DFT results

Q: What does MACE-MPA-0+D3(BJ) (machine-learned potential) give for HfSSe (space group P2/m, #10) (ε_biax = +3% in the (100) plane, all other strains zero)?
A: The softest optical mode frequency at q = 0 (negative if unstable) is 51.65 1/cm.

Task: estimate the LAK result for CoCuAl2 (space group P4/mmm) (at 10 GPa).
Answer: calculated band gap 0.00 eV

Task: estimate the r2SCAN+rVV10 result for ordered Mg0.375Cd0.625Se0.25Te0.75 (space group R3m, #160) (remark: doubtful: it includes the strain energy of another functional's geometry).
Answer: formation energy per atom -0.75 eV/atom

Q: What does r2SCAN meta-GGA give for Fe9Ni (space group P-6m2, #187)?
A: The total magnetic moment per atom is 2.51 μB/atom.
In the lab, Fe0.9Ni0.1 (alloy, Im-3m) shows a saturation moment per atom of 2.26 μB.

Q: What does PBE0@PBE give for niobium oxydiiodide (NbOI2) (space group C2, #5) (uniaxial [001] strain of -3%)?
A: The calculated band gap is 2.31 eV.
When NbOI2 (C2) is measured, the optical gap is 1.74 eV (nanostructure, 100 nm, optical absorption).

Task: estimate the GGA-PBEsol result for Zn3CdMg2O6 (space group Cm, #8) (biaxially strained by -0.5% in the (001) plane).
Answer: CBM effective mass 0.19 m₀

Q: What does r2SCAN meta-GGA give for AuCrO2 (space group R-3m, #166) (under 10 GPa)?
A: The average volume per atom is 11.4 A^3/atom.

Q: What does GGA-PBE give for silicon(IV) oxide (SiO2) (space group Fddd, #70) (uniaxial strain ∥ [100]: +1%, transverse dimensions constant)?
A: The CBM effective mass is 0.55 m₀.
Measurements on SiO2 (amorphous) find an electron mass of 0.5 m_e (film, tunnelling effective mass, thermally grown thin oxide, Fowler-Nordheim tunnelling).

Task: estimate the PET-OMAD-S+D3(BJ) (machine-learned potential) result for ordered CuIn0.5Ga0.5Se2 (space group I-4, #82) (biaxially strained by -0.75% in the (110) plane).
Answer: average volume per atom 21.8 A^3/atom

Q: What does GGA-PBE give for In4Se (space group P-421c)?
A: The DOS near EF (about ±0.2 eV) is 0.478 states/eV per atom.

Task: estimate the PBE+D3 result for norsethite MgBaC2O6 (space group R-3m, #166) (biaxially strained by +0.75% in the (10-10) plane).
Answer: harmonic average of the effective mass of holes over crystal directions 1.919 m₀

Q: What does GGA-PBE give for bcc elemental iron (biaxially strained by +1% in the (001) plane)?
A: The average volume per atom is 11.5 A^3/atom.
Measurements on unstrained Fe (Im-3m) find a volume of 11.84 Å³/atom (diffraction).

Q: What does GGA-PBEsol give for CaCu5-type Ni5Y?
A: The total magnetic moment per atom is 0.24 μB/atom.

Task: estimate the PET-OMat-S (machine-learned potential) result for VTaGe2 (space group R-3m, #166) (remark: not the ground state).
Answer: compression modulus 140 GPa

Task: estimate the vdW-DF2 result for Zn2MgO3 (space group Imm2, #44) (uniaxial [001] strain of -2.4%).
Answer: average volume per atom 12.9 A^3/atom

Task: estimate the PET-OMat-S (machine-learned potential) result for Ga3P2As (space group Cc, #9) (biaxially strained by -3% in the (001) plane).
Answer: average volume per atom 20.8 A^3/atom

Q: What does r2SCAN meta-GGA give for pyrochlore lanthanum dititanate (uniaxial [110] strain of +1.5%)?
A: The elastic strain energy is 2.036 meV atom⁻¹ and the longitudinal stress in uniaxial tension (+) or compression (−) is 3.552 GPa.

Task: estimate the GGA-PBEsol result for red copper oxide (Cu2O) (space group Pn-3m, #224) (uniaxial [110] strain of +2%).
Answer: harmonic average of the effective mass of holes over crystal directions 0.356 m₀, elastic strain energy 0.144 meV atom⁻¹ and longitudinal stress in uniaxial tension (+) or compression (−) 0.176 GPa
As measured, unstrained Cu2O (Pn-3m) has a hole mass of 0.58 m_e (cyclotron resonance).

Q: What does r2SCAN meta-GGA give for tetrataenite (FeNi)?
A: The average volume per atom is 11.1 A^3/atom.
As measured, FeNi (P4/mmm) has a volume of 11.49 Å³/atom (diffraction).

Task: estimate the rev-vdW-DF2 result for SnAgLi2 (space group F-43m, #216).
Answer: average volume per atom 18.1 A^3/atom
Experiment gives it a volume of 17.58 Å³/atom (diffraction).

Task: estimate the GGA-PBE result for ordered Ba0.5Sr0.5ZrO3 (space group Pmm2, #25).
Answer: formation energy per atom -3.29 eV/atom

Task: estimate the GFN1-xTB (tight binding) result for In3PAs2 (space group P63mc, #186).
Answer: average volume per atom 27.5 A^3/atom

Q: What does Stillinger-Weber (force field) give for zinc-blende ZnS (space group F-43m, #216) (biaxially strained by -1% in the (111) plane)?
A: The elastic strain energy is 1.394 meV atom⁻¹ and the mean in-plane stress (negative in compression) is -1.211 GPa.

Q: What does GGA-PBEsol give for AlCo2Ta (space group P4/mmm, #123) (alternating spin-up and spin-down (100) planes)?
A: The calculated density is 10.66 g/cm3 and the mean distance to the closest neighbouring atom is 2.545 angstrom.

Task: estimate the GGA-PBEsol result for ordered PbS0.375Se0.625 (space group Pmm2, #25).
Answer: average volume per atom 27.4 A^3/atom

Task: estimate the GGA-PBEsol result for BiCuK2F6 (space group P4/mmm, #123).
Answer: formation energy per atom -2.15 eV/atom

Q: What does PW91 give for sodium bromide (NaBr) (space group Pm-3m, #221) (keeping the NaCl lattice)?
A: The harmonic average of the effective mass of holes over crystal directions is 0.796 m₀.

Task: estimate the GGA-PBEsol result for a two-dimensional structure of ScGe2SbS5 (remark: doubtful).
Answer: conduction band minimum below the vacuum level 5.54 eV

Task: estimate the PET-OMat-S (machine-learned potential) result for HgMg3S2Te2 (space group P3m1).
Answer: C44 10.95 GPa

Q: What does GW (G0W0 from LDA) give for ordered Sn0.5Si0.5O2 (space group Cmmm, #65)?
A: The calculated lowest direct band-gap energy E_dir is 4.273 eV.

Task: estimate the TPSS result for NbBa2ScO6 (space group P4/mmm, #123) (remark: doubtful: it includes the strain energy of another functional's geometry).
Answer: formation energy per atom -3.16 eV/atom

Q: What does r2SCAN meta-GGA give for Pt2Fe3 (space group Immm)?
A: The D(EF) is 0.676 states/eV per atom, the spin polarization around the Fermi energy is -60.92 % and the largest atomic spin magnetic moment is 3.205 Bohr magnetons.